{"compound": "tetragonal Ca2PF", "space_group": "I4_1/amd, tetragonal", "method": "r2SCAN", "ρ [g/cm^3]": 2.56, "formation energy with respect to competing phases [meV per atom]": 169, "cohesive energy [eV/atom]": 4.37}
{"compound": "monoclinic AlNbO4", "space_group": "C2/m, monoclinic", "system": "temperature: 300, grain: 20, mass of: Al, mass: 93.0", "method": "Boltzmann equation in the hybrid HSE06, with Al's mass set to 93", "κC/(κP + κC) at room temperature (phonon BTE, HSE06, mass substitution on one element) [%]": 2.76, "4ph share of the total scattering rate of heat-carrying phonons at room temperature (HSE06 phonon BTE, mass substitution on one element) [%]": 3.3, "κL-weighted median phonon MFP at room temperature (HSE06 BTE, one element's atomic mass modified) [nm]": 72.4, "a-axis lattice thermal conductivity at room temperature (BTE, HSE06, atomic mass of one element modified) [W/m-K]": 12.48, "lattice thermal conductivity along the b axis at room temperature from the Boltzmann transport equation in HSE06 with the atomic mass of one element changed [W/m-K]": 16.73, "HSE06 phonon thermal conductivity in the c direction at room temperature from the Boltzmann transport equation with the mass of one atomic species changed [W/m-K]": 14.05}
{"compound": "orthorhombic Ti-W compound TiW", "space_group": "Cmmm, orthorhombic", "method": "r2SCAN", "shear modulus μ [GPa]": 55, "E-modulus [GPa]": 151}
{"compound": "orthorhombic ordered Sr0.75Ca0.25S", "space_group": "Cmmm, orthorhombic", "method": "PBEsol, with HSE06's band energies", "acoustic-phonon contribution to the hole resistivity, to the nearest 5% [%]": 5, "τm (holes) [fs]": 11, "hole mobility along the highest-mobility axis (full matrix elements) [cm²/Vs]": 21, "thermopower magnitude at a hole density of 10¹⁸ cm⁻³ from the same model [uV/K]": 490, "density of states effective mass m*d of holes from HSE06 bands [mₑ]": 1.27, "p-type weighted mobility μp(md*/m0)^(3/2) [cm²/Vs]": 29}
{"compound": "tetragonal ordered BeSn0.5Si0.5P2", "space_group": "I-4, tetragonal", "method": "r2SCAN", "ρ [g/cm^3]": 3.29, "formation energy with respect to competing phases [meV per atom]": 18, "cohesive energy [eV/atom]": 3.99}
{"compound": "ZnIn2SnO6", "space_group": "R3", "method": "Boltzmann equation in r²SCAN", "off-diagonal share of the lattice thermal conductivity at room temperature from r2SCAN Boltzmann transport [%]": 4.30, "ratio of the largest to the smallest principal lattice thermal conductivity at room temperature calculated with r2SCAN": 1.05, "r2SCAN phonon thermal conductivity κph in the direction of poorest heat conduction at room temperature [W/m-K]": 6.75, "mode-averaged phonon linewidth normalized by frequency at room temperature with the r2SCAN meta-GGA [%]": 2.1, "BTE-calculated mean phonon thermal conductivity κph at room temperature using the r²SCAN functional [W/m-K]": 6.96}
{"compound": "LiBiSi2O6", "space_group": "C2/c", "method": "Boltzmann equation in r²SCAN", "off-diagonal share of the lattice thermal conductivity at room temperature from r2SCAN Boltzmann transport [%]": 23.15, "anisotropy factor κ_lat(max)/κ_lat(min) at room temperature from the BTE with the r2SCAN meta-GGA": 2.20, "r2SCAN phonon thermal conductivity κph in the direction of poorest heat conduction at room temperature [W/m-K]": 1.52, "r2SCAN BTE mode-averaged phonon linewidth normalized by frequency at room temperature [%]": 4.82, "BTE-calculated mean phonon thermal conductivity κph at room temperature using the r²SCAN functional [W/m-K]": 2.28}
{"compound": "orthorhombic In2AlN3 (indium aluminum nitride)", "space_group": "Cmc2_1, orthorhombic", "method": "PBEsol", "shear modulus μ [GPa]": 72, "E-modulus [GPa]": 188}
{"compound": "LT-TiPtGe", "system": "(110) facet", "method": "r2SCAN", "surface energy [J m⁻²]": 2.1}
{"compound": "tetragonal CdGa4Sb4S", "space_group": "I-4, tetragonal", "method": "r2SCAN", "ρ [g/cm^3]": 5.38, "cohesive energy [eV/atom]": 2.80}
{"compound": "monoclinic ordered Cd0.6Zn0.4Te0.2Se0.8", "space_group": "C2, monoclinic", "method": "r²SCAN+rVV10", "ρ [g/cm^3]": 5.62, "formation energy with respect to competing phases [meV per atom]": 17, "cohesive energy [eV/atom]": 2.77}
{"compound": "hexagonal Ba-Au-In compound Ba2Au7In12", "space_group": "P-6, hexagonal", "system": "(10-11) facet", "method": "r2SCAN", "surface energy [J m⁻²]": 0.6}
{"compound": "Tb5GeTe4", "space_group": "I4/m", "method": "r²SCAN+rVV10, harmonic", "1D u_rms(Te) at 298 K (r2SCAN+rVV10) [angstrom]": 0.0901}
{"compound": "tetragonal Ta4GaSi (tantalum gallium silicide)", "space_group": "I422, tetragonal", "system": "(112) facet", "method": "r2SCAN", "E_vac − EF [eV]": 4.0}
{"compound": "CeFe2Ga8", "space_group": "Pbam", "method": "r2SCAN", "enthalpy of formation [eV/atom]": -0.3}
{"compound": "Aurivillius-phase CaBi2Ta2O9", "space_group": "Cmc2_1, orthorhombic", "method": "HSE06", "κph at room temperature along the most thermally conductive direction, from the BTE at the HSE06 level [W/m-K]": 2.01}
{"compound": "double perovskite Ca2FeOsO6", "space_group": "P2_1/c, monoclinic", "method": "r2SCAN", "bulk elastic modulus [GPa]": 178}
{"compound": "tetragonal CaPbTi2O6 (calcium lead titanium oxide)", "space_group": "P4/mmm, tetragonal", "method": "HSE06", "mean atomic volume [Å³ per atom]": 12}
{"compound": "spinel MgRh2O4", "space_group": "Fd-3m, cubic", "observed": "volume 11.08 Å³/atom (diffraction)", "method": "r2SCAN", "mean atomic volume [Å³ per atom]": 11}
{"compound": "monoclinic RuAsTe", "space_group": "P2_1/c, monoclinic", "method": "phonons at Γ and the response to a field (r²SCAN+rVV10)", "ε_static as supplied to AMSET": 25.4, "effective polar phonon energy [meV]": 33}
{"compound": "monoclinic Ni-Ru compound Ni5Ru2", "space_group": "C2/c, monoclinic", "system": "(100) facet", "method": "r2SCAN", "surface energy [J m⁻²]": 2.5}
{"compound": "monoclinic Ni2Ge3O8", "space_group": "C2/m, monoclinic", "method": "r²SCAN+U", "remark": "without scattering by spins", "κph,a (300 K, r2SCAN+U BTE) [W/m-K]": 13.70, "r2SCAN+U phonon thermal conductivity in the b direction at room temperature from the Boltzmann transport equation [W/m-K]": 19.00, "r²SCAN+U Boltzmann transport lattice thermal conductivity κ_lat along [001] at room temperature [W/m-K]": 22.64, "maximum directional κL at room temperature from the r2SCAN+U phonon Boltzmann transport equation [W/m-K]": 23.02, "average κL at room temperature without isotope scattering (r2SCAN+U, phonon BTE) [W/m-K]": 18.95}
{"compound": "orthorhombic Ba3TeO4Br2", "space_group": "Amm2, orthorhombic", "method": "HSE06", "calculated electronic band gap [eV]": 4.5}
{"compound": "orthorhombic SrRh5P2 (strontium rhodium phosphide)", "space_group": "Immm, orthorhombic", "method": "r2SCAN", "ρ [g/cm^3]": 8.74, "formation energy with respect to competing phases [meV per atom]": -6, "cohesive energy [eV/atom]": 5.24, "electronic DOS g(EF) [per eV per atom]": 0.42}